DFT results

At the PBEsol+SOC level, NiSe (Fm-3m) shows an electronic density of states near the Fermi level (within about 0.4 eV) of 0.758 states/eV per atom.
At the r2SCAN level, PbBiO2F (P21/m) (+1.5% uniaxial strain along [001]) shows a distance from oxygen to the furthest atom in its first coordination sphere of 2.448 angstrom.
According to Stillinger-Weber (force field), Cd3ZnS2Te2 (R3m) has a lowest zone-center optical phonon frequency (negative if imaginary) of 44.00 1/cm.
According to AM05, Sc4SnC2Sb (P-6m2) has a computed E_g of 0.00 eV.
According to PET-MAD-S 1.6 (machine-learned potential), Ta5Cu (Cmmm) (remark: without LO-TO splitting) has a maximum zone-center phonon frequency (no LO-TO splitting) of 171 1/cm.
According to HISS+SOC, CdCuSb2 (Amm2) (on the lattice of AuCuSb2) has an electronic density of states near the Fermi level (within about 0.2 eV) of 0.251 states/eV per atom and a mean Fermi speed of 12.51 10⁵ m/s.
According to PET-MAD-S 1.6 (machine-learned potential), CsClI6 (R-3m) has a lowest zone-center optical phonon frequency (negative if imaginary) of -53.71 1/cm.
According to r2SCAN, GaAlB2P4 (Amm2) has a mean atomic volume of 15.8 Å^3/atom.
At the r2SCAN level, LuTiN2 (R-3m) (at the lattice parameters of YTiN2) shows an electronic density of states near the Fermi level (within about 0.2 eV) of 0.366 states/eV per atom, a mean Fermi speed of 5.244 10⁵ m/s, a Drude plasma energy ħω_p averaged over directions of 5.160 eV, an intraband plasma energy for polarisation parallel to the basal plane of 5.182 eV, an intraband plasma frequency ω_p (E ∥ c) of 5.115 eV and an orientationally averaged ρλ figure of merit of 10.81 10⁻¹⁶ Ω m².
At the PBEsol level, Co2PtNi (I4/mmm) shows a computed E_g of 0.00 eV.
At the WC level, barium telluride (P63/mmc) shows a computed E_g of 1.26 eV.
According to MS1, Mg4SnGeO8 (F-43m) has a ΔE_f of -2.41 eV per atom.
At the r2SCAN level, LaPdCuZn (R3m) (-3.6% (11-20) biaxial strain) shows a mean atomic volume of 19.3 Å^3/atom.
According to PBEsol, Cu2CdGeS2Te2 (Fmm2) has a mean atomic volume of 23.4 Å^3/atom.
At the HSEsol level, CaLaPdGa (F-43m) shows a computed E_g of 0.00 eV.
At the r2SCAN+D4 level, SrGa2B2O7 (R32) shows a mean atomic volume of 14.6 Å^3/atom. As measured, SrGa2B2O7 (Cmcm) has a volume of 11.67 Å³/atom (diffraction).
According to PBEsol, Al2Sn4O11 (P-1) has an electron effective mass m* of 0.25 m_0.
At the r2SCAN level, LaAgF4 (P4/mmm) shows a unit-cell edge length a of 4.068 angstrom, a cell length c of 5.776 angstrom, a mass per unit volume of 5.606 g/cm3, a ⟨d_NN⟩ of 2.453 angstrom and a La–neighbour distance averaged over the 8 closest atoms of 2.432 angstrom.
At the PET-OMat-S (machine-learned potential) level, TiMnCoSn (F-43m) (+3% (001) biaxial strain) shows a lowest zone-center optical phonon frequency (negative if imaginary) of 189.0 1/cm.
At the MS-B86bl level, TaSi (Cmcm) shows a mean atomic volume of 15.1 Å^3/atom.
According to r2SCAN, TaW2Mo (Immm) (under 4 GPa) (remark: without LO-TO splitting) has a maximum zone-center phonon frequency (no LO-TO splitting) of 260 1/cm.
At the MACE-MPA-0 (machine-learned potential) level, Ca2AuAg (P4/mmm) shows a single-crystal elastic constant C44 of 21.14 GPa, a VRH Poisson's ratio of 0.279, a v_L (polycrystal) of 3.145 km/s, a polycrystalline transverse sound velocity of 1.741 km/s and a Debye characteristic temperature from elastic data of 197.8 K.
At the PET-OMAD-S (machine-learned potential) level, CaZr2Pt2 (I4/mmm) shows a bulk modulus of 111 GPa.
At the r2SCAN level, Y3ScGe4 (Cm) shows a mean atomic volume of 21.9 Å^3/atom.